compound & symmetry & system & functional & remark & result & observed \\
\hline
Sc$_{3}$InN$_{4}$ & #139 & neutral N-site vacancy ($\mathrm{V_{N}}$) (next to 1 In and 5 Sc), supercell size: 40 atoms & r²SCAN+SOC & - & theoretical widest DOS gap near the Fermi level E$_{F}$ 0.804 eV; theoretical E$_{LUMO}$ − E$_{HOMO}$ 0.000 eV & - \\
LuSc2F9 & Cmmm & neutral Lu interstitial, 24-atom cell & hybrid DFT (HSE06) & - & theoretical widest DOS gap near the Fermi level E$_{F}$ 6.064 eV; theoretical E$_{LUMO}$ − E$_{HOMO}$ 1.514 eV; total spin magnetic moment of the cell 1 Bohr magnetons; largest local spin magnetic moment μ$_{spin}$ 0.266 Bohr magnetons & - \\
KAlGeO$_{4}$ & #159 & - & r²SCAN0 & - & theoretical widest DOS gap near the Fermi level E$_{F}$ 6.718 eV; theoretical E$_{LUMO}$ − E$_{HOMO}$ 6.718 eV & - \\
ZrHfO$_{4}$ & #115 & neutral native Hf interstitial ($\mathrm{Hf_{i}}$), supercell size: 24 atoms & HSE06@PBE & - & theoretical widest DOS gap near the Fermi level E$_{F}$ 3.263 eV; theoretical E$_{LUMO}$ − E$_{HOMO}$ 1.371 eV & - \\
Ge$_{5}$SiN$_{8}$ & #216 & substitutional C on the N site ($\mathrm{C_{N}}$) (next to 4 Ge), 1/16 substitution & DFT (PBEsol) & doubtful: the moment doesn't fit the electron count, so bands are partly filled on this k-mesh & theoretical widest DOS gap near the Fermi level E$_{F}$ 1.178 eV; theoretical E$_{LUMO}$ − E$_{HOMO}$ 0.000 eV & - \\
Cs2LiGaH4F2 & C2/m & Sn substituting for Ga, 1 in 4 & DFT (PBE) & - & theoretical widest DOS gap near the Fermi level E$_{F}$ 1.738 eV; theoretical E$_{LUMO}$ − E$_{HOMO}$ 0.000 eV & - \\
kyawthuite (BiSbO$_{4}$) & - & neutral antisite Bi on the Sb sublattice ($\mathrm{Bi_{Sb}}$), supercell size: 36 atoms & HSE06@PBE & - & theoretical widest DOS gap near the Fermi level E$_{F}$ 3.522 eV; theoretical E$_{LUMO}$ − E$_{HOMO}$ 3.522 eV & - \\
perovskite KMgF$_{3}$ & #221 & neutral K-site vacancy ($\mathrm{V_{K}}$), supercell size: 40 atoms & DFT (PBEsol) & - & theoretical widest DOS gap near the Fermi level E$_{F}$ 7.230 eV; theoretical E$_{LUMO}$ − E$_{HOMO}$ 0.000 eV & - \\
Hf2ZrS5Se & P3m1 & I substituting for Se, 1 in 4 & PBE+D3(BJ) & - & theoretical widest DOS gap near the Fermi level E$_{F}$ 0.553 eV; theoretical E$_{LUMO}$ − E$_{HOMO}$ 0.000 eV & - \\
HfSiC$_{2}$ & #186 & with +0.8% equibiaxial strain parallel to (0001) in the ordered crystal's frame & DFT (LDA) & - & theoretical widest DOS gap near the Fermi level E$_{F}$ 1.091 eV; theoretical E$_{LUMO}$ − E$_{HOMO}$ 1.091 eV & - \\
Cu$_{2}$CaO$_{2}$ & #141 & - & hybrid DFT (HSE06) & - & theoretical widest DOS gap near the Fermi level E$_{F}$ 2.891 eV; theoretical E$_{LUMO}$ − E$_{HOMO}$ 2.891 eV & - \\
In$_{3}$AlO$_{6}$ & #146 & neutral antisite Al on the In sublattice ($\mathrm{Al_{In}}$) (site 1 of 3), supercell size: 40 atoms & PBE0@PBE & - & theoretical widest DOS gap near the Fermi level E$_{F}$ 3.759 eV; theoretical E$_{LUMO}$ − E$_{HOMO}$ 3.759 eV & - \\
SnSi$_{3}$O$_{8}$ & #65 & neutral Si-site vacancy ($\mathrm{V_{Si}}$) (site 1 of 2), supercell size: 24 atoms & DFT (PBEsol) & doubtful: the moment doesn't fit the electron count, so bands are partly filled on this k-mesh & theoretical widest DOS gap near the Fermi level E$_{F}$ 3.161 eV; theoretical E$_{LUMO}$ − E$_{HOMO}$ 0.000 eV & - \\
stishovite (SiO$_{2}$) & - & neutral native O interstitial ($\mathrm{O_{i}}$), 24-atom supercell at -3.6% (001) epitaxial strain & DFT (PBEsol) & - & theoretical widest DOS gap near the Fermi level E$_{F}$ 5.267 eV; theoretical E$_{LUMO}$ − E$_{HOMO}$ 5.267 eV & undoped SiO2 (P42/mnm): optical gap = 8.75 eV (single crystal, 290 K, optical absorption threshold) \\
CdBr$_{2}$ & - & neutral Cd-site vacancy ($\mathrm{V_{Cd}}$) in a sheet, supercell size: 36 atoms & hybrid DFT (HSE06) & - & theoretical widest DOS gap near the Fermi level E$_{F}$ 4.105 eV; theoretical E$_{LUMO}$ − E$_{HOMO}$ 0.153 eV; total spin magnetic moment of the cell 2 Bohr magnetons; largest local spin magnetic moment μ$_{spin}$ 0.196 Bohr magnetons & - \\
Mo$_{4}$S$_{3}$Se$_{3}$Te$_{2}$ & #6 & neutral Te-site vacancy ($\mathrm{V_{Te}}$) (site 2 of 2), supercell size: 24 atoms & B3LYP & - & theoretical widest DOS gap near the Fermi level E$_{F}$ 1.127 eV; theoretical E$_{LUMO}$ − E$_{HOMO}$ 1.127 eV & - \\